* AlGeO3 (P-31m): r²SCAN (remark: with most of the surface rearranged) equilibrium crystal shape (ECS) elongation 1, ECS flatness 1.025, percentage area of the main crystallographic form in the equilibrium habit 37 %, average surface energy γ_avg of the Wulff particle 1.49 J m-2, formation energy ΔEf for a 5 nm crystallite -2.328 eV per atom, sphericity of the Wulff shape 0.97
* MnCr2O8 (C2/m): r²SCAN+rVV10 maximum local magnetic moment 2.38 μ_B, magnetization 0.00 T, min(E_non-FM) − EFM -13 meV per magnetic atom
* Y3VO6 (Cmc21), (110) facet, on: cation: r²SCAN+U (remark: with the H2O split) adsorption energy E_ads of H2O on a surface metal or metalloid cation -1.61 eV, cation-site adsorption energy of H2O relative to that of NH3 -0.61 eV
* wurtzite zinc monoxide (P63mc), Br_i: the study of a defect in DD-RSH-CAM (with r²SCAN's lattice and size correction) DD-RSH-CAM donor transition level below the conduction band minimum 1.42 eV, defect acceptor level above the VBM (DD-RSH-CAM) 3.38 eV, depth of the deepest CTL from the closest band edge (DD-RSH-CAM functional) 1.42 eV
* TiSn4O10 (P-1): r²SCAN calculated density 6.43 g/cm^3, ΔE vs. competing phases 21 meV/atom, atomization energy per atom 5.21 eV per atom
* Ba3SrO4 (Pm-3m), temperature: 300: self-consistent phonons (a learned potential corrected by r²SCAN, on DFT's structure as the potential relaxed it when warm) lowest static mode wavenumber in the superlattice at 300 K from SCPH using an r2SCAN-corrected machine-learned force field 40 cm⁻¹, SCPH static frequency of the lowest cell-doubling phonon at 300 K with an r2SCAN-corrected MLIP 60 cm⁻¹, static-limit frequency of the softest q = 0 optical phonon at 300 K from SCPH with a machine-learned force field corrected to r²SCAN 50 cm⁻¹, lowest optical ω_static(Γ), if polar (SCPH, 300 K, r2SCAN-corrected MLP) 50 cm⁻¹, SCPH anharmonicity parameter σ at T = 300 K with quantum nuclear motion, using an interatomic potential corrected to the r2SCAN level 0.36, SCPH volume V at T = 300 K with an interatomic potential corrected to the r2SCAN level 20.66 A^3/atom
* Zr3SnO8 (P-43m): r²SCAN calculated density 6.41 g/cm^3, ΔE vs. competing phases 48 meV/atom, atomization energy per atom 6.81 eV per atom
* In18Mo2TeO36 (P-3): HSE formation energy -1.60 eV per atom
* Ba3Pd2Bi3 (Cmcm): r²SCAN+rVV10 shear modulus μ 23 GPa, Young's modulus 60 GPa
* PtIn2 (Fm-3m): r²SCAN+rVV10 net spin moment 0.00 μB per atom
* ZnNiPt2O6 (Cmmm): r²SCAN average volume per atom 10.6 A^3/atom
* Heusler GdPd2In: r²SCAN shear modulus μ 27 GPa, Young's modulus 75 GPa
* Er2Co2Sn (Cmmm): r²SCAN (remark: 4f moments left out) maximum local magnetic moment 1.57 μ_B, magnetization 0.00 T, absolute spin polarisation at the Fermi level 0.00 %, min(E_non-FM) − EFM -47 meV per magnetic atom
* SrCoO2 (Cmcm): r²SCAN average volume per atom 13.7 A^3/atom
* Ra8In8O19 (Cm): HSE formation energy -1.96 eV per atom
* Ag16CuIn15Te24Se8 (P1): r²SCAN+rVV10 average volume per atom 31.5 A^3/atom
* Y3Ge7 (Cmmm): r²SCAN net spin moment 0.00 μB per atom
* chromium(IV) oxide (CrO2) (Pnma): r²SCAN formation energy -2.11 eV per atom; vs lab value: CrO2 (P42/mnm): formation enthalpy -599 kJ/mol (298 K, thermochemical tables)
* B4C (Cm): r²SCAN+rVV10 formation energy -0.13 eV per atom; vs lab value: B4C (R-3m): formation enthalpy -71.1 kJ/mol (298.15 K)
* Ti3C2P (P63/mmc): r²SCAN formation energy -1.09 eV per atom
* ScRh4Cd3 (I4/mmm): r²SCAN B0 154 GPa
* CuGaGeS4 (I-4): r²SCAN formation energy -0.58 eV per atom
* Ba9Ca17ScO27 (P3m1): r²SCAN0 net spin moment 0.00 μB per atom
* ZrAl8C7 (R-3m): HSE net spin moment 0.00 μB per atom